Calculated properties

Measurements on unstrained LaNbO4 (monoclinic fergusonite, C2/c) find a band gap of 4.35 eV (powder, UV-vis diffuse reflectance). Calculations on lanthanum orthoniobate (space group P-4m2, #115) (fixed YNbO4 cell) with GW (G₀W₀@PBE) yield a calculated band gap of 2.03 eV.
Calculations on SnSi2O6 (space group C222, #21) (under 3 GPa pressure) with HSE06@PBE yield a calculated band gap of 5.23 eV.
Calculations on TaNaS3 (space group R3c, #161) with HSE06 yield a calculated band gap of 1.44 eV.
Calculations on a two-dimensional structure of ScGe2SbS5 (ε_xx = +2%, other strain components zero, x ∥ shortest lattice vector) with HSE06 yield a calculated band gap of 1.18 eV.
In experiments on TiZrBa2O6 (alloy, Pm-3m), the band gap is 3.3 eV (diffuse reflectance). Calculations on TiZrBa2O6 (space group Fm-3m, #225) with HSE06 yield a calculated band gap of 3.86 eV.
Experiment gives Mg3Sb2 (P-3m1) a band gap of 0.82 eV (0 K). With PBE+D3, we obtain for trimagnesium diantimonide (space group Pn-3m, #224) a calculated band gap of 0.41 eV.
With PW91, we obtain for nevskite (bismuth monoselenide) (space group P-3m1, #164) ((0001) in-plane biaxial strain of -2.4%) a calculated band gap of 0.00 eV.
Calculations on Al4PAs3 (space group Amm2, #38) (+5.4% shear deformation between [001] and [010]) with PBEsol yield a calculated band gap of 0.89 eV.
With HSEsol, we obtain for Ti2AlCuO6 (space group R3, #146) ((0001) in-plane biaxial strain of +1.2%) a calculated band gap of 2.25 eV.
Calculations on Mo2SSe3 (space group P3m1, #156) with GW (G₀W₀@PBE) yield a calculated band gap of 0.95 eV.
Calculations on In2ClI (space group Amm2) with HSE06 yield a calculated band gap of 1.52 eV.
With mBJ, we obtain for ScGaN2 (space group P-4m2, #115) (fixed GaAlN2 cell) a calculated band gap of 3.85 eV.